## Cs2Mn3S4 [Ibam]
r2SCAN+rVV10 and HSE06 results
frequency ω of the strongest infrared-active mode: 286 cm^-1
IR intensity of the most intense mode: 548 km/mol
total intensity of the IR-active modes: 1715 km/mol
highest longitudinal-optic (LO) polar mode frequency: 337 cm^-1

## alpha-pentatantalum trisilicide, T/K = 600
r2SCAN meta-GGA results
remark: metallic, and in good metals electrons carry most of the heat; by r2SCAN, their part is 9.9 W/(m K) at 300 K; the lattice part leaves out scattering by electrons, so may be too high
κ_ph ∥ a: 6.0 W/mK
lattice contribution to the b-axis thermal conductivity: 6.0 W/mK
c-axis phonon thermal conductivity k_ph: 5.5 W/mK

## ErH3 [P-3c1]
r2SCAN meta-GGA results
remark: has imaginary modes; may be too low, without LO-TO splitting
highest phonon frequency ω_max: 1463 cm^-1

## bismuth telluride [R3m]
r2SCAN+rVV10 results
remark: without LO-TO splitting
top zone-centre optical mode: 147 cm^-1
measured: Bi2Te3 (tetradymite, R-3m): highest zone-centre phonon 134 cm⁻¹ (Raman spectroscopy)

## NiSiTe [Pca2_1]
HSE06 + spin-orbit coupling results
σ/τ (undoped, 300 K): 44 ×10¹⁸ per Ω m s
σ/τ (undoped, 600 K): 48 ×10¹⁸ per Ω m s
σ/τ (undoped, 900 K): 54 ×10¹⁸ per Ω m s

## Sc2Se2S [C2/m]
r2SCAN meta-GGA results
average linear coefficient of thermal expansion (CTE) at 1000 K: 13.2 ×10⁻⁶ K⁻¹
average linear coefficient of thermal expansion (CTE) at 1300 K: 13.2 ×10⁻⁶ K⁻¹

## inverse spinel nickel manganite [Imma]
r2SCAN+U results
√⟨u_a²⟩ of O at 298 K: 0.072 Å
O rms displacement from equilibrium along b, ⟨u_b²⟩^(1/2), at 298 K: 0.075 Å
rms displacement of O along c at 298 K: 0.073 Å

## MgGa2TiO6 [R3]
HSE06 hybrid DFT results
high-frequency dielectric constant ε_∞: 4.11
refr. index: 2.03
birefringence: 0.063
electronic zero-frequency reflectivity R(0): 0.115
clamped-ion polarisability: 12.1 Å³ per formula unit